According to LDA, a sheet of GeSnSe4 (+3.2% biaxial strain in its plane) has an ionization potential (IP) of 6.31 eV.
At the GGA-PBE level, ScMg [Pm-3m, No. 221] (on the lattice of CeMg) shows an avg. NN distance rNN of 3.332 Å and a mean Sc-site bond distance (CN = 8) of 3.332 Å.
According to RPBE, TiSiC2 [P3m1, No. 156] (+1.2% biaxial strain in the (0001) plane) has a V/N of 12.2 Å³/atom.
According to GGA-PBE, AsInS2Te [Imm2, No. 44] has a theoretical Eg of 0.27 eV.
At the PET-OMat-S (machine-learned potential) level, SnGe3 [P3m1] (+1.6% biaxial strain in the (0001) plane, other dimensions held) shows an energy difference ΔE with respect to the unstrained lattice of 5.055 meV per atom and an avg. in-plane stress (+ = tension) of 1.872 GPa.
According to SevenNet-0 (machine-learned potential), Fe4CoNi3 [I4/mmm, No. 139] has a formation energy from the elements of -0.05 eV/atom.
According to r²SCAN+rVV10, WZrS3Se [P3m1] (+2.4% biaxial strain in the (0001) plane) (remark: doubtful) has a density of electronic states g(E) within roughly 0.2 eV on either side of the Fermi level of 0.221 states/eV per atom.
According to r²SCAN, fcc ruthenium metal has a c44 of 268.6 GPa, a VRH Poisson's ratio of 0.247, a vL (polycrystal) of 6.981 km s⁻¹, a transverse sound velocity vt of the polycrystalline aggregate of 4.047 km s⁻¹ and a Debye temperature ΘD from the average sound velocity of 560.9 K. Experiment gives Ru (P63/mmc) a transverse speed of sound of 3.93 km/s (single crystal, 295 K). Experiment gives Ru (hcp, P63/mmc) a Poisson's ratio of 0.251 and a longitudinal speed of sound of 6530 m/s, or 6.53 km/s (293 K). Experiment gives Ru (hexagonal, P63/mmc) a Debye temperature of 600 K (approximate).
At the GGA-PBE level, V3CrO8 [C2/m] (+1.5% biaxial strain in the (100) plane) shows a net magnetic moment μ of 0.42 μB/atom.
According to r²SCAN, MgPbO3 [R3c, No. 161] (at 5 GPa) has a length of lattice vector a of 5.346 Å, a lattice parameter c of 14.11 Å, a D_calc of 7.972 g/cm³, an avg. NN distance rNN of 2.045 Å and a shortest distance between lead and a neighbouring atom of 2.113 Å.
At the MACE-MPA-0 (machine-learned potential) level, B4 magnesium sulphide shows a lowest q = 0 optical phonon frequency ν_opt (minus sign if imaginary) of 94.35 cm-1.
According to GGA-PBE, TiO2 (titania) [Pca21, No. 29] (on the lattice of HfO2) (remark: doubtful) has an avg. NN distance rNN of 1.852 Å and a mean Ti-site bond distance (CN = 7) of 2.154 Å.
According to GGA-PBE, hexagonal FeGe [P6/mmm] (+3.6% shear strain between [0001] and [1-100]) has a density of electronic states g(E) within roughly 0.2 eV on either side of the Fermi level of 0.705 states/eV per atom, a near-EF spin polarization of -41.95 % and a max. atomic spin moment ms of 1.537 μB. When unstrained FeGe (P6/mmm) is measured, the ordered moment is 1.6 μB (single crystal, for Fe, 4.2 K, single-crystal neutron diffraction).
According to GGA-PBEsol, Nb7NiSi8 [Pm, No. 6] has a V/N of 14.8 Å³/atom.
At the rev-vdW-DF2 level, CrMoN3F3 [Cm, No. 8] shows a V/N of 14.6 Å³/atom.
At the PBE+D3(BJ) level, Ga4SeS3 [P3m1, No. 156] shows a V/N of 22.2 Å³/atom.
According to GGA-PBEsol, GeSi2O6 [C222, No. 21] (+2% uniaxial strain along [001]) has a length of lattice vector a of 5.106 Å, a b of 8.955 Å, a lattice parameter c of 5.780 Å, a D_calc of 2.825 g/cm³, an avg. NN distance rNN of 1.632 Å and a min. O–1NN distance of 1.616 Å.
At the TASK level, As2Se3 (arsenic selenide) [C2/m, No. 12] shows a theoretical Eg of 0.81 eV. When As2Se3 (amorphous) is measured, the optical gap is 1.8 eV (bulk glass).
At the LDA level, InSbSe2Te [R3m, No. 160] shows a formation energy from the elements of -0.34 eV/atom.
According to GGA-PBE, WMo [R3, No. 146] (+0.5% uniaxial strain along [1-100]) has a V/N of 16.2 Å³/atom.
According to PET-MAD-S 1.6 (machine-learned potential), a sheet of La2GeBr2 (+0.8% biaxial strain in its plane) has an energy difference ΔE with respect to the unstrained lattice of 0.935 meV per atom and a mean in-plane 2D stress (positive = tensile) of 0.550 N/m.
At the PBE0@PBE level, Cd5S4Se [Cm, No. 8] (+3% biaxial strain in the (010) plane) shows a theoretical Eg^dir of 2.152 eV.
At the GGA-PBEsol level, BaSrRu2O6 [Amm2, No. 38] (+1.5% shear strain between [001] and [010]) shows an avg. NN distance rNN of 2.107 Å, a min. Ba–1NN distance of 2.651 Å and a longest Ba–X distance (X = first-shell neighbor) of 2.713 Å.
According to PET-OMat-S (machine-learned potential), SrMnO3 [Pm-3m] has a B0 of 122 GPa. In experiments on SrMnO3 (6-layer polytype, P63/mmc), the bulk modulus is 143.7 GPa (powder, synchrotron XRD in diamond anvil cell).